## SnGe3 [P3m1], antimony at the germanium position (next to 4 Ge), 1 out of 27
r²SCAN results
a: 4.189 angstrom
unit-cell edge length c: 6.906 angstrom
average bond length at the dopant site (4 nearest neighbors): 2.698 angstrom
volumetric strain based on volume per atom: 1.641 %

## SnPb3Se4 [Pm-3m]
GGA-PBEsol results
a: 6.069 angstrom

## TaPtSe4 [P-3m1], iron at the platinum position, 1 out of 4
rev-vdW-DF2 results
a: 3.578 angstrom
unit-cell edge length c: 11.71 angstrom
average bond length at the dopant site (6 nearest neighbors): 2.400 angstrom
volumetric strain based on volume per atom: -2.441 %

## BiSbTe3 [R3m], sheet, 3 layers
PBE+D3(BJ) results
remark: doubtful
ionisation energy: 4.7 eV

## BaSrF2I2 [P21/m]
SevenNet-0 (machine-learned potential) results
volume: 36 A^3/atom

## hexagonal-diamond Ge [P63/mmc], (0001) surface, 16.5 Å film, hydrogen-capped
PET-OMAD-S (machine-learned potential) results
excess energy per unit surface area vs. the bulk and free H2 molecules: 0.270 J/m2

## Ni9Al2Ge(0001) surface [P-3m1], 6.1 Å thick
r²SCAN results
remark: doubtful: it includes the strain energy of another functional's geometry
surface formation energy: 2.2 J/m2

## Al2AsSb [R3m]
PET-OMAD-S (machine-learned potential) results
remark: without LO-TO splitting
top zone-centre optical mode: 350 cm^-1

## SnSiO4, (100) film, about 9 Å thick (on the ordered crystal's own axes)
GGA-PBEsol results
CBM depth below vacuum: 5.6 eV

## silicon(IV) oxide (SiO2), (001) film, ca. 9 Å thick, outermost oxygen exchanged for selenium
MS2 results
calculated lowest direct band-gap energy E_dir: 2.873 eV

## In2AlP3(10-10) surface [P-3m1], 6.6 Å thick
GGA-PBE results
ionisation energy: 4.2 eV

## Al3PAs2(11-20) surface [P3m1], 6.0 Å thick
SevenNet-l3i5 (machine-learned potential) results
surface formation energy: 0.8 J/m2

## A-type scandium(III) oxide(0001) surface, 5.5 Å thick
GGA-PBEsol results
CBM depth below vacuum: 3.2 eV

## TiHfZrNbO8 [Pmmm]
MACE-MPA-0 (machine-learned potential) results
elastic Debye temperature θ_D: 540.5 K

## rock-salt NaBr [Fm-3m]
GGA-PBE results
static dielectric constant ε_0: 7
experiment: static permittivity 6.28 (tabulated)

## TaV4Cr [F-43m], neutral interstitial hydrogen atom, 24-atom supercell, referenced to the pure elements
PET-OMat-S (machine-learned potential) results
energy of formation: -0.1 eV

## Nb2AsP(010) surface [Imm2], 8.6 Å thick
MACE-MPA-0 (machine-learned potential) results
surface formation energy: 2.1 J/m2

## Ga2TeSe [P-3m1], sheet, 1-layer slab
HSE06 results
calculated lowest direct band-gap energy E_dir: 2.062 eV
experiment: GaTe0.5Se0.5 (alloy, monoclinic, C2/m): band gap 1.8 eV (nanostructure, photoluminescence)

## beta-tin elemental silicon [I41/amd]
rVV10 results
N(E) within ~0.4 eV of E_F: 0.386 states/eV per atom

## GaAlNP [Cm]
PET-OMAD-S (machine-learned potential) results
B_0: 114 GPa

## CdZnTe2(110) surface [I-42d], 8.9 Å thick
GGA-PBEsol results
CBM depth below vacuum: 3.6 eV

## Zr3Al [Pm-3m], (111) surface, 7.6 Å film
BLYP results
N(E) within ~0.2 eV of E_F: 1.771 states/eV per atom

## TaRe [Cmmm], (100) surface, 7.9 Å film
LDA results
N(E) within ~0.2 eV of E_F: 1.056 states/eV per atom

## VWN2 [Imm2], (100) surface, 7.0 Å film
BLYP results
E_vac − E_F: 4.3 eV